rev-vdW-DF2 gives hexagonal boron nitride (+1% biaxial (0001) strain at constant perpendicular cell length) a ΔE vs. the undeformed cell of 5.711 meV atom⁻¹ and an average in-plane normal stress (+ tensile, − compressive) of 10.31 GPa.
AM05 predicts that MoTiN₂ [P-3m1] (under 7.5 GPa pressure) has a mean atomic volume of 9.4 Å3/atom.
DFT (PBE) predicts that NbTiO₄ [P2₁/c] has a maximum atom-resolved spin moment of 0.427 μ_B.
SevenNet-0 (machine-learned potential) predicts that Sn3Ge8Si3 [Cm] has a bulk modulus of 50 GPa.
r2SCAN+D3(BJ) predicts that MgSnO₂ [P2₁/m] has a ΔEf of -2.00 eV per atom.
DFT (PBEsol) predicts that Ge₃As₄ [P6₃/m] has a ΔEf of 0.22 eV per atom.
DFT (PBE) gives TaNbP2 [C2] (+1% biaxial strain in the (010) plane, other dimensions held) an average distance from each atom to its closest neighbor of 2.550 Å, a shortest Nb–neighbor distance in the first coordination shell of 2.550 Å and a d_max from Nb to its first coordination shell of 2.569 Å.
DFT (PBEsol) predicts that InAl₅Sb₆ [P31m] has a mean atomic volume of 30.0 Å3/atom.
HSE06@PBE gives ordered MoSe₀.₅Te₁.₅ [P3m1] a calculated Eg (direct) of 1.299 eV.
DFT (PBE) predicts that Ti₃La₄O₁₂ [R-3] has a mean atomic volume of 12.6 Å3/atom. Measurements on Ti3La4O12 (R-3) find a volume of 12.33 Å³/atom (diffraction).
PBE0@PBE gives nordenskiöldine (CaB₂SnO₆) (under 3 GPa pressure) a calculated band gap of 6.77 eV.
DFT (PBE) gives BiSe2 [C2/m] (remark: doubtful: it includes the strain energy of another functional's geometry) a ΔEf of -0.31 eV per atom.
PET-OMat-S (machine-learned potential) predicts that AgY2Ge2 [P4/mbm] has a lowest zone-center optical phonon frequency (negative if imaginary) of 46.65 1/cm.
GW (G₀W₀@PBE) predicts that AlIn₂As₃ [P3m1] (-2% [1-100] uniaxial strain) has a calculated Eg (direct) of 0.748 eV.
WC predicts that PbV₃ [P6₃/mmc] ((0001)-plane biaxial strain: +1%) has a D(E) averaged from about 0.2 eV below to about 0.2 eV above EF of 1.342 states/eV per atom.
r2SCANh predicts that M'-type dysprosium tantalate (-2% [010] uniaxial strain) (remark: not the ground state) has a calculated band gap of 3.95 eV.
rev-vdW-DF2 gives manganese disulfide [Pnnm] (remark: not the ground state) a net magnetic moment μ of 0.31 μ_B/atom.
WC predicts that smithsonite (ZnCO3) [R-3c] (+1.5% biaxial strain in the (0001) plane) has an electron effective mass of 0.68 m₀.
DFT (PBE) predicts that ordered Hf₀.₅Zr₀.₅NbO₄ [Pm] has an avg. NN distance at the Nb site (5 neighbors) of 2.100 Å.
DFT-LDA predicts that Co₇Fe [P4/mmm] (remark: doubtful: it includes the strain energy of another functional's geometry) has a ΔEf of 0.04 eV per atom.
DFT (PBE) gives Sn₂Cu₂AgNi₃ [Cmmm] ((100)-plane biaxial strain: +0.8%) a D(E) averaged from about 0.4 eV below to about 0.4 eV above EF of 0.518 states/eV per atom, a ΔE vs. the undeformed cell of 0.771 meV atom⁻¹ and an average in-plane normal stress (+ tensile, − compressive) of 1.096 GPa.
r2SCAN meta-GGA gives Li₅PS₄Cl₂ [Amm2] a mean atomic volume of 18.4 Å3/atom.
revPBE predicts that a two-dimensional (2D) nanosheet of ordered Zr₀.₅Ti₀.₅Se₂ has a work function φ of 5.27 eV.
DFT-LDA predicts that Ge₂Al₂S₅ [P-3m1] has a ΔEf of -0.79 eV per atom.